Calculated properties

## trigonal AgCu4Al3 in P3m1, No. 156
DFT (r2SCAN) results
N(E) within ~0.2 eV of EF: 0.274 states/eV per atom

## monoclinic CaMn2Bi2 in P21/m, No. 11
DFT (r2SCAN) results
remark: not the ground state
N(E) within ~0.2 eV of EF: 0.533 states/eV per atom
spin polarization around the Fermi energy: -15.90 %
largest atomic spin magnetic moment: 3.880 Bohr magnetons
lab value: CaMn2Bi2 (P-3m1): ordered moment 3.85 μB (for Mn, at 5 K, by neutron diffraction, on a powder)

## rhombohedral Zr3TaC2N2(11-20) in R-3m, No. 166, 4.8 Å film
hybrid DFT (HSE06) results
N(E) within ~0.2 eV of EF: 0.303 states/eV per atom

## trigonal CoPt2Ni3(11-20) in P3m1, No. 156, 5.3 Å film
DFT (r2SCAN) results
N(E) within ~0.2 eV of EF: 0.810 states/eV per atom
spin polarization around the Fermi energy: -55.10 %
largest atomic spin magnetic moment: 2.140 Bohr magnetons